trigonal V3WSi2C6 (#156) was studied in HSE, where its N(E) within ~0.4 eV of E_F equals 0.303 states/eV per atom.

Within MACE-MPA-0 (machine-learned potential), monoclinic ordered Sn2.5Ge0.5C2 (#8) is found to have a modulus of rigidity (Hill average) of 33.67 GPa, an E_VRH of 90.61 GPa, a ν_VRH of 0.346, a H_V (empirical estimate) of 5.084 GPa, a longitudinal sound velocity v_l (polycrystalline) of 4.649 km s⁻¹ and a v_t (polycrystal) of 2.258 km s⁻¹.

Within r2SCAN+rVV10, monoclinic SnPtSe4 (#12) is found to have a formation energy from the elements of -0.5 eV per atom.

Within rSCAN, tetragonal Ba2OsP2 (#139) (pressure: 4 GPa) is found to have a calculated band gap of 0.0 eV.

Within TM, orthorhombic TaMoN2 (#51) is found to have a N(E) within ~0.2 eV of E_F of 0.473 states/eV per atom.

monoclinic C13H6Cl2N3O2 (#14) (-4.5% equibiaxial strain in (001), other strain components zero) was studied in N12-SX, where its calculated minimum direct band gap equals 1.238 eV.

trigonal NbMo3Se7Te (#156) was studied in GFN1-xTB (tight binding), where its average volume per atom equals 19 A^3/atom.

orthorhombic Hg3MgS2Se2 (#35) was studied in B1WC, where its onset of the high-absorption region (α ≥ 10/μm) equals 2.400 eV, its R(589 nm) equals 23.48 %, its RI at 589 nm equals 2.843, its extinction coefficient κ (λ = 589 nm) equals 0.306, its RI at 193 nm equals 2.208 and its extinction coefficient κ (λ = 193 nm) equals 1.334.

hcp nickel was studied in rMS-RPBEl, where its average volume per atom equals 11 A^3/atom. When Ni (Fm-3m) is measured, the volume is 10.94 Å³/atom (293 K, diffraction).

Within SG4, NiPtCuAl3 (Pmm2) (at 2.5 GPa) is found to have an average volume per atom of 16 A^3/atom.

tetragonal bismuth(III) oxybromide (#129) (-4.5% equibiaxial strain in (001), other strain components zero) was studied in GW (G0W0 from PBE), where its onset of the high-absorption region (α ≥ 10/μm) equals 4.922 eV, its R(589 nm) equals 18.38 %, its RI at 589 nm equals 2.501, its extinction coefficient κ (λ = 589 nm) equals 0.000, its RI at 193 nm equals 3.283 and its extinction coefficient κ (λ = 193 nm) equals 2.031. Measurements on BiOBr (layered BiOBr, P4/nmm) find a refractive index of 2.2 (nanostructure, at 1550 nm, in the basal plane, spectral ellipsometry).

inverse perovskite Ti3AlN (under uniaxial strain of +2.4% in the [001] direction) was studied in GGA-PBEsol, where its strain-induced change in total energy equals 1.368 meV atom⁻¹ and its applied uniaxial stress (σ > 0 for tension) equals 2.404 GPa.